First-principles data

Task: estimate the DFT-PBE result for CoNiSi2 (P4/mmm) (-1.2% biaxial strain in the (100) plane).
Answer: N(E) within ~0.2 eV of E_F 0.523 states/eV per atom

Q: What does MACE-MPA-0 (machine-learned potential) give for Ba2ZrSnO6 (P4/mmm)?
A: The VRH shear modulus G is 82.98 GPa, the polycrystalline Young's modulus (Hill) is 207.5 GPa, the elastic constant C11 is 250.3 GPa, the elastic constant C12 is 91.19 GPa, the elastic constant C13 is 77.97 GPa and the elastic constant C33 is 251.9 GPa.

Task: estimate the DFT-PBE result for SmPd₂Ga₂ (I4/mmm, No. 139) (-0.8% uniaxial strain along [100]).
Answer: mean atomic volume 19.6 Å^3/atom
Experiment gives unstrained SmPd2Ga2 (I4/mmm) a volume of 18.52 Å³/atom (298 K, diffraction).

Q: What does DFT-PBE give for InAlN₂ (P3m1, No. 156) (+1% uniaxial strain along [0001])?
A: The a-axis length is 3.333 Å, the c-axis lattice parameter is 16.61 Å, the ρ is 5.295 g cm⁻³, the mean nearest-neighbour distance is 1.987 Å, the shortest center-to-vertex distance in the Al coordination polyhedron is 1.891 Å and the first-shell Al bond distance (max.) is 2.007 Å.

Task: estimate the PET-OMAD-S (machine-learned potential) result for LaScP (I4/mmm, No. 139).
Answer: VRH shear modulus G 40.43 GPa, polycrystalline Young's modulus (Hill) 102.6 GPa, elastic constant C11 168.6 GPa, elastic constant C12 -4.24 GPa, elastic constant C13 52.03 GPa and elastic constant C33 129.3 GPa

Task: estimate the DFT-PBE result for an ultrathin sheet of MoS₂ (+1% uniaxial strain in its plane, at right angles to a shortest lattice vector).
Answer: lowest optical phonon frequency at Γ (imaginary shown as negative) 274.3 cm-1

Task: estimate the AM05+SOC result for rocksalt InN (remark: doubtful: the gap is so narrow that the bands may be crossed or inverted).
Answer: calculated VBM–CBM gap 0.07 eV
When InN (P63mc) is measured, the band gap is 0.7 eV (approximate).

Task: estimate the DFT-PBE result for Ge₂SSe₃ (C2, No. 5) (-1.6% uniaxial strain along [001]).
Answer: static relative permittivity 10.2

Q: What does SCAN give for Sc2AlN3 (Immm) (remark: doubtful: it includes the strain energy of another functional's geometry)?
A: The heat of formation is -1.88 eV/atom.

Q: What does LAK give for NaLiMn₂Se₄ (Pm, No. 6)?
A: The N(E) within ~0.2 eV of E_F is 0.355 states/eV per atom, the DOS spin polarization near E_F is 100 % and the max. atomic spin moment m_s is 4.216 μ_B.

Task: estimate the WC result for SrBi (Cmcm) (at 6 GPa).
Answer: N(E) within ~0.2 eV of E_F 0.600 states/eV per atom and average v_F 4.828 10⁵ m/s

Task: estimate the BLYP result for TeSe (Imma, No. 74).
Answer: N(E) within ~0.4 eV of E_F 0.531 states/eV per atom